{"formula": "rhombohedral lithium nitride LiN3", "sg": "#166", "case": "+1.12% [0001]/[1-100] shear strain", "xc": "PET-OMAD-S (machine-learned potential)", "strain energy [meV atom⁻¹]": -0.021, "shear stress [GPa]": -0.177}
{"formula": "cubic potassium tantalum aluminum oxide K2TaAlO6", "sg": "#225", "case": "-4.5% strain along [001], no Poisson relaxation", "xc": "r2SCAN", "mean density of states in a window of roughly ±0.2 eV centred on EF [states/eV per atom]": 0.574, "strain energy [meV atom⁻¹]": 27.06, "uniaxial stress (tension positive) [GPa]": -17.75}
{"formula": "rock-salt CsCl", "sg": "#225", "xc": "vdW-DF2", "calculated band gap Eg [eV]": 4.5, "expt.": "CsCl (Pm-3m): band gap = 8.2 eV"}
{"formula": "tetragonal CS2", "sg": "#136", "case": "at 1.5 GPa", "xc": "MS2", "remark": "doubtful", "directionally averaged hole effective mass (harmonic mean) [m_0]": 0.850}
{"formula": "monoclinic C4H4FN3O", "sg": "#14", "xc": "SCAN", "average electron effective mass [m_0]": 3.16}
{"formula": "zinc-blende MgS", "xc": "GW (G0W0@PBE)", "calculated Eg (direct) [eV]": 4.966}
{"formula": "VCu3", "sg": "P63/mmc", "xc": "PBEsol", "heat of formation [eV per atom]": 0.2}
{"formula": "orthorhombic ordered Mg0.75Zn0.25O", "sg": "#65", "case": "fixed Mg3MnO4 cell", "xc": "PET-OMat-S (machine-learned potential)", "bulk modulus B [GPa]": 131}
{"formula": "orthorhombic Mn-Co-Pb compound Mn2CoPb3", "sg": "#65", "xc": "r2SCAN", "net magnetization [μ_B/atom]": 1.5}
{"formula": "tetragonal Lu-Zn-Sn compound LuZnSn2", "sg": "#129", "xc": "r2SCAN", "bulk modulus B [GPa]": 69}
{"formula": "tetragonal ordered TaNi6Al0.5Ga0.5", "sg": "#139", "xc": "PBEsol", "mean density of states in a window of roughly ±0.4 eV centred on EF [states/eV per atom]": 0.380}
{"formula": "rhombohedral indium thallium chloride InTlCl6", "sg": "#148", "xc": "SOGGA11", "remark": "doubtful", "directionally averaged hole effective mass (harmonic mean) [m_0]": 3.909}
{"formula": "C4H12I4N2", "sg": "P-1", "case": "at 3 GPa", "xc": "rVV10", "directionally averaged hole effective mass (harmonic mean) [m_0]": 1.205}
{"formula": "gamma-AlTi", "case": "-1% strain applied along the [001] axis", "xc": "SCAN+rVV10", "atomic volume [Å3/atom]": 16}
{"formula": "monoclinic Au-Ag compound Au8Ag3", "sg": "#12", "case": "biaxial ε∥ = +3%, (001) plane", "xc": "LDA", "remark": "doubtful: the k-mesh, or the interpolation on it, may be too coarse", "mean density of states in a window of roughly ±0.4 eV centred on EF [states/eV per atom]": 0.272}
{"formula": "tetragonal Ta-Rh-Fe compound Ta4RhFe3", "sg": "#123", "xc": "PBEsol+DMFT", "largest persistent d-electron local moment in the paramagnet [μB]": 1.024, "instantaneous d-shell moment (maximum over sites) [μB]": 1.924, "quasi-particle mass in units of the bare band mass": 2.260}
{"formula": "tetragonal Ni-Au-Zn compound Ni2AuZn", "sg": "#139", "case": "biaxial ε∥ = -0.75%, (001) plane", "xc": "PBEsol+DMFT", "largest persistent d-electron local moment in the paramagnet [μB]": 0.189, "instantaneous d-shell moment (maximum over sites) [μB]": 0.968, "quasi-particle mass in units of the bare band mass": 1.828}
{"formula": "hexagonal Co6ZrGe4Si2", "sg": "#187", "case": "biaxial ε∥ = +2%, (0001) plane", "xc": "SCAN", "mean density of states in a window of roughly ±0.4 eV centred on EF [states/eV per atom]": 0.525}
{"formula": "CdHg3Ge2Si2P8", "sg": "C2", "xc": "TM", "remark": "doubtful: it includes the strain energy of another functional's geometry", "heat of formation [eV per atom]": 0.1}
{"formula": "tetragonal Mn-Pd-In compound MnPd6In", "sg": "#123", "xc": "MS-B86bl", "atomic volume [Å3/atom]": 15}
{"formula": "tetragonal Ba-In-Sn compound BaIn6Sn2", "sg": "#123", "xc": "PET-OMAD-S (machine-learned potential)", "remark": "doubtful: it relaxed to a cell whose proportions differ from the given one's by over 8%", "elastic constant C44 [GPa]": 7.04, "Poisson's ratio (Hill)": 0.425, "longitudinal sound velocity vl (polycrystalline) [km/s]": 2.566, "transverse sound velocity vt of the polycrystalline aggregate [km/s]": 0.929, "θD from the mean sound velocity [K]": 102.7}
{"formula": "cubic magnesium copper antimonide Mg3Cu3Sb4", "sg": "#215", "xc": "PET-OMat-S (machine-learned potential)", "atomic volume [Å3/atom]": 25}
{"formula": "orthorhombic Ti-Ni compound Ti2Ni3", "sg": "#63", "case": "+1% strain applied along the [100] axis", "xc": "SG4", "calculated band gap Eg [eV]": 0.0}
{"formula": "monoclinic ordered TiSe0.75S0.25", "sg": "#5", "xc": "PBEsol", "heat of formation [eV per atom]": -1.3}
{"formula": "Rh6Cu3AlIn2", "sg": "C2/m", "xc": "PET-OMat-S (machine-learned potential)", "remark": "without LO-TO splitting", "highest-frequency Γ mode without LO–TO splitting [cm^-1]": 338}
{"formula": "orthorhombic titanium vanadium chromium nitride TiVCr2N4", "sg": "#25", "case": "at 1.5 GPa", "xc": "PBEsol", "remark": "doubtful", "atomic volume [Å3/atom]": 9}
{"formula": "tetragonal ordered Sr0.5Ca0.5SnO3", "sg": "#123", "xc": "rigid-ion Morse (force field)", "atomic volume [Å3/atom]": 13}
{"formula": "monoclinic CdGeP2", "sg": "#8", "xc": "PBEsol", "atomic volume [Å3/atom]": 23, "expt.": "CdGeP2 (I-42d): volume = 22.15 Å³/atom (diffraction)"}
{"formula": "orthorhombic cesium rubidium magnesium iodide CsRbMgI4", "sg": "#65", "xc": "PBEsol", "average electron effective mass [m_0]": 0.43}
{"formula": "monoclinic C14H10", "sg": "#4", "case": "at 2 GPa", "xc": "r²SCAN+D3(BJ)", "atomic volume [Å3/atom]": 8, "expt.": "C14H10 (P21) at ambient pressure: volume = 10.09 Å³/atom (diffraction)"}
{"formula": "trigonal sodium iridium fluoride Na2IrF6", "sg": "#162", "xc": "r²SCAN+rVV10", "maximum atom-resolved spin moment [μB]": 0.600}
{"formula": "InAlPAs", "sg": "Cm", "xc": "r2SCAN", "heat of formation [eV per atom]": -0.5}